| Compound | Space group | Case | Functional | Remark | Result | experiment |
|---|---|---|---|---|---|---|
| Mo2FeB2 | P4/mbm | +0.8% biaxial strain in the (110) plane | r2SCAN | - | strain normal to the (110) plane -0.498 % | - |
| epsilon-Pu | Im-3m | - | PBEsol | not the ground state; doubtful | mean distance to the nearest neighbour 3.179 Å; shortest distance from Pu to another atom 3.179 Å | - |
| Ge1 Pt3 | I4/mcm, #140 | P = 3 GPa | r2SCAN | - | lattice constant a 5.508 Å; lattice constant c 7.966 Å; density 18.08 g/cm³; mean distance to the nearest neighbour 2.557 Å; shortest distance from Ge to its first shell of neighbours 2.492 Å; longest distance from Ge to its first shell of neighbours 3.116 Å | - |
| Al8 Co1 Ta2 Ti1 | Pmm2, #25 | - | TASK | - | density of states within about 0.4 eV of the Fermi level 0.440 states/eV per atom | - |
| ordered Hf0.5Zr0.5Sb0.5P0.5 | P-6m2, #187 | - | HSE06 | - | elastic constant C33 219.4 GPa; elastic constant C44 122.2 GPa; Poisson's ratio (Hill average) 0.252; longitudinal speed of sound in a polycrystal 5.204 km/s; transverse speed of sound in a polycrystal 2.995 km/s; elastic Debye temperature 360.8 K | - |
| cubic perovskite BaVO3 | - | uniaxial strain ∥ [111]: +1.5% | LAK | - | density of states within about 0.2 eV of the Fermi level 0.303 states/eV per atom; spin polarisation near the Fermi level 99.92 % | - |
| ordered Hf1.5Zr0.5C | C2/m, #12 | - | OFR2 | - | density of states within about 0.4 eV of the Fermi level 0.552 states/eV per atom | - |
| Ag1 Cu1 Pd1 S4 | Imma, #74 | P = 6 GPa | r2SCAN | doubtful: the average over energy may be far from the value at the Fermi level itself, and can even change the other way | density of states within about 0.4 eV of the Fermi level 0.413 states/eV per atom | - |
| ordered K0.5Rb0.5CdIrCl6 | C2, #5 | +2% axial strain along [100] at fixed cross-section | r2SCAN | - | calculated smallest direct gap 2.584 eV | - |
| Mo1 Ni1 Ti3 V3 | R-3, #148 | - | HSE06 | - | calculated band gap 0.00 eV | - |
| Hf2 Pb1 V1 | P4/mmm, #123 | - | TASK | - | density of states within about 0.2 eV of the Fermi level 0.632 states/eV per atom; mean Fermi velocity 3.856 10⁵ m/s | - |
| B20 PtAl | - | - | PET-OMat-S (machine-learned potential) | - | volume 14.8 Å³ per atom | - |
| Co1 Cr1 Li2 O4 | C2/m, #12 | uniaxial strain ∥ [001]: +1% | PBEsol | - | largest spin moment on one atom 2.590 μB; energy relative to the unstrained cell 0.614 meV/atom; uniaxial stress, positive in tension 2.682 GPa | - |
| Fe3 Ga1 | Pm-3n, #223 | - | PET-OMat-S (machine-learned potential) | - | volume 12.2 Å³ per atom | Fe3 Ga1 (Pm-3m): volume 12.45 Å³/atom (diffraction) |
| As1 O1 Y1 Zn1 | P4/nmm, #129 | - | r2SCAN | - | energy of formation -2.07 eV per atom | - |
| sinoite (Si2N2O) | - | - | HSE06+BSE | - | binding energy of the lowest direct exciton 0.516 eV; refractive index at 589 nm with excitons 1.860 | refractive index 1.85 (sinoite, at 589 nm, greatest principal value) |